First-principles data

AM05 gives hexagonal CdHOBr [#186] a volume of 16.4 Å³/atom. PBEsol predicts that cubic AlPtGe [#216] has a density of states within about 0.2 eV of the Fermi level of 0.339 states/eV per atom, a mean Fermi velocity of 8.979 10⁵ m/s, a shear modulus (Hill average) of 32.15 GPa, a Young's modulus (Hill average) of 89.43 GPa, an elastic constant C11 of 167.8 GPa and an elastic constant C12 of 120.9 GPa. HSE06 gives Pb2Sn2Se2TeS [Cm] (-0.8% uniaxial strain along [010]) a longest distance from Te to its first shell of neighbours of 3.325 Å and a mean transverse strain of 0.250 %. N12 predicts that orthorhombic ZnSbTe [#31] has a density of states within about 0.2 eV of the Fermi level of 0.372 states/eV per atom. MS2 gives Nb2SiSb3 [P-4m2] a formation energy of -0.27 eV/atom. r²SCAN+rVV10 predicts that Ge2In2STe4 [P-3m1] has a density of states within about 0.2 eV of the Fermi level of 0.123 states/eV per atom. PBEsol predicts that SrCu2O2 [I41/amd] (-2% uniaxial strain along [001]) has a volume of 14.4 Å³/atom. r2SCAN gives rhombohedral YCsS2 [#166] a calculated band gap of 2.54 eV. TASK gives Na2SrPbCl6 [R3] (+3.38% shear strain between [11-20] and [1-100]) a calculated band gap of 6.03 eV. LDA predicts that cubic RuNbWTa [#216] (remark: doubtful) has a mean Fermi velocity of 3.113 10⁵ m/s. MACE-MPA-0 (machine-learned potential) predicts that Ti2CuAl3 [R-3m] (+0.75% biaxial strain in the (11-20) plane) has a lowest optical phonon at the zone centre (negative if imaginary) of 88.19 cm⁻¹. LDA gives zinc-blende CdTe [F-43m] (+2% uniaxial strain along [001]) a calculated band gap of 0.36 eV. In experiments on unstrained CdTe (F-43m), the band gap is 1.44 eV (298 K). rVV10 gives hexagonal MoHfSe2Te2 [#187] (keeping the TiMoSe2Te2 lattice) a lowest optical phonon at the zone centre (negative if imaginary) of 22.13 cm⁻¹. PBEsol predicts that rhombohedral BaSb2As2O11 [#166] (remark: without LO-TO splitting) has a highest zone-center phonon frequency of 1019 cm-1. DSH gives hexagonal ZnMgO2 [#186] (pressure: 6 GPa) a calculated smallest direct gap of 5.020 eV. Measurements on ZnMgO2 (alloy, P63mc) find a band gap of 4.5 eV (film). PBEsol predicts that orthorhombic GaScN2 [#65] has a formation energy of -1.07 eV/atom.